DFT results

zinc-blende ZnSe [F-43m, #216], uniaxial strain ∥ [001]: -2.4%
functional: PBEsol
incompressibility: 68 GPa
measured: unstrained ZnSe (F-43m): bulk modulus = 62.4 GPa

Cr3Si-type trimolybdenum silicide, at the lattice parameters of Mo$_{3}$Ge
functional: PBEsol
electron-phonon coupling constant λ: 0.427
electron mean free path at 300 K: 6.974 nm

Ta2TiC3 [P-3m1]
functional: PBE
density of states within about 0.2 eV of the Fermi energy: 0.324 states/eV per atom

Sn3Si5 [P-4m2]
functional: PET-OMAD-S (machine-learned potential)
elastic tensor component C$_{44}$: 40.09 GPa
VRH Poisson's ratio: 0.286
H$_{V}$ (empirical estimate): 4.782 GPa
polycrystalline P-wave velocity: 5.064 km s⁻¹
polycrystalline transverse sound velocity: 2.771 km s⁻¹
elastic Debye temperature θ$_{D}$: 314.6 K